Computed values

BeZn2STe2 (space group P63mc, No. 186), -3% equibiaxial strain in (11-20) by r²SCAN => lowest optical phonon frequency at Γ (imaginary shown as negative) 27.76 1/cm
MgHf2Ti (space group P4/mmm, No. 123) by WC => lowest optical phonon frequency at Γ (imaginary shown as negative) 81.28 1/cm
TiNi2Si2 (space group I4/mmm) by PET-OMat-S (machine-learned potential) => lowest optical phonon frequency at Γ (imaginary shown as negative) 175.5 1/cm
tellurium hexafluoride (space group Im-3m, No. 229), at 8 GPa by r²SCAN+D3(BJ) => lowest optical phonon frequency at Γ (imaginary shown as negative) -127.3 1/cm
In4P3Bi (space group P-43m, No. 215) by PBEsol => lowest optical phonon frequency at Γ (imaginary shown as negative) 44.84 1/cm, isotropic average of the lattice thermal conductivity tensor at 300 K 7.740 W m-1 K-1, average lattice thermal conductivity of the isotopically pure crystal at 300 K 7.755 W m-1 K-1
Ti2Ru4RhAl3 (space group P4mm, No. 99) by PET-OMat-S (machine-learned potential) => lowest optical phonon frequency at Γ (imaginary shown as negative) 70.76 1/cm
Sr2Au2ZnSi5 (space group Amm2, No. 38) by r²SCAN => lowest optical phonon frequency at Γ (imaginary shown as negative) 69.95 1/cm
Ga3AlAs2Sb2 (space group Pmm2) by MACE-MPA-0 (machine-learned potential) => lowest optical phonon frequency at Γ (imaginary shown as negative) 53.27 1/cm
RbRhTe2 (space group R-3m, No. 166) by SevenNet-0 (machine-learned potential) => lowest optical phonon frequency at Γ (imaginary shown as negative) 48.48 1/cm
Cd3STe2 (space group Imm2, No. 44), -3% biaxial strain in (001), no Poisson relaxation by PBEsol => lowest optical phonon frequency at Γ (imaginary shown as negative) 27.50 1/cm
Nb6C2ON3 (space group Cm, No. 8), -2.4% equibiaxial strain in (001) by r²SCAN => lowest optical phonon frequency at Γ (imaginary shown as negative) 188.4 1/cm
Mg5S4Te (space group I-4m2, No. 119), -2% equibiaxial strain in (001) by PBEsol => lowest optical phonon frequency at Γ (imaginary shown as negative) 43.59 1/cm, mean high-frequency relative permittivity 4.542, isotropically averaged refractive index n(λ → ∞) 2.131, ne − no -0.002
Cu3N (space group Pm-3m), -1.5% uniaxial strain along [111] by PBEsol => lowest optical phonon frequency at Γ (imaginary shown as negative) 85.57 1/cm
gamma-TiCu (space group P4/nmm), -1.2% biaxial strain in the (100) plane by PBEsol => lowest optical phonon frequency at Γ (imaginary shown as negative) 182.9 1/cm
CuP2 (space group P21/c) by PBEsol => lowest optical phonon frequency at Γ (imaginary shown as negative) 92.41 1/cm, isotropic average of the lattice thermal conductivity tensor at 300 K 4.086 W m-1 K-1, average lattice thermal conductivity of the isotopically pure crystal at 300 K 4.099 W m-1 K-1 [lab value: thermal conductivity = 3.57 W/(m K) (single crystal, along a, 300 K, less the electrons' part, steady-state comparative method)]
Ti2W2CN (space group I-4m2) by PBEsol => lowest optical phonon frequency at Γ (imaginary shown as negative) 118.7 1/cm